{"formula": "CsRb2MnO4", "sg": "I-42m", "case": "at 1 GPa", "xc": "DFT-PBEsol", "mean atomic volume [Å3/atom]": 20.4}
{"formula": "Y2Cu2In", "sg": "P4/mbm", "xc": "DFT-PBEsol", "mean atomic volume [Å3/atom]": 20.4}
{"formula": "Mo₂Ni", "sg": "I4/mcm, No. 140", "case": "-0.8% biaxial strain in the (001) plane", "xc": "DFT-PBEsol", "mean atomic volume [Å3/atom]": 13.6}
{"formula": "Pt₄MgGa₅", "sg": "Cm, No. 8", "case": "+1% uniaxial strain along [001]", "xc": "DFT-PBEsol", "mean atomic volume [Å3/atom]": 16.5}
{"formula": "C2H10N2O5", "sg": "P21212", "case": "at 2 GPa", "measured": "C2H10N2O5 (P21212) at ambient pressure: volume 8.30 Å³/atom (diffraction)", "xc": "r2SCAN+D3(BJ)", "mean atomic volume [Å3/atom]": 7.4}
{"formula": "HfSn₂Se₆", "sg": "C2/m, No. 12", "xc": "rev-vdW-DF2", "mean atomic volume [Å3/atom]": 26.0}
{"formula": "Li₃ClI₂", "sg": "Imm2, No. 44", "xc": "PET-MAD-S 1.6 (machine-learned potential)", "mean atomic volume [Å3/atom]": 28.1}
{"formula": "ZrSO", "sg": "Pnma", "measured": "ZrSO (P213): volume 15.40 Å³/atom (diffraction)", "xc": "r2SCAN+D3(BJ)", "mean atomic volume [Å3/atom]": 16.3}
{"formula": "ZnAsP", "sg": "I212121", "xc": "mBEEF", "mean atomic volume [Å3/atom]": 20.2}
{"formula": "Mo₅Rh₃Ni₂", "sg": "Cm, No. 8", "case": "at 10 GPa", "xc": "DFT-HSE06", "mean atomic volume [Å3/atom]": 13.3}
{"formula": "La2Zr2O7", "sg": "C2/m", "case": "+1.5% biaxial strain in the (001) plane", "measured": "unstrained La2Zr2O7 (Fd-3m): volume 14.35 Å³/atom (diffraction)", "xc": "SevenNet-l3i5 (machine-learned potential)", "mean atomic volume [Å3/atom]": 18.9}
{"formula": "CaPb₃", "sg": "Pm3̄m, No. 221", "measured": "volume 29.25 Å³/atom (diffraction)", "xc": "DFT (LDA)", "mean atomic volume [Å3/atom]": 27.5}
{"formula": "BaKBiTe₃", "sg": "P2₁/m, No. 11", "xc": "DFT-PBEsol", "mean atomic volume [Å3/atom]": 38.3}
{"formula": "MnFe3PtNi", "sg": "Pmm2", "case": "at 7.5 GPa", "xc": "PET-OMat-S (machine-learned potential)", "mean atomic volume [Å3/atom]": 11.2}
{"formula": "ThCr2Si2-type BaRh₂As₂", "sg": "I4/mmm, No. 139", "case": "+2% uniaxial strain along [001]", "xc": "DFT-r2SCAN", "mean atomic volume [Å3/atom]": 21.6}
{"formula": "V₆MnCo", "sg": "Amm2, No. 38", "xc": "MACE-MPA-0 (machine-learned potential)", "mean atomic volume [Å3/atom]": 12.7}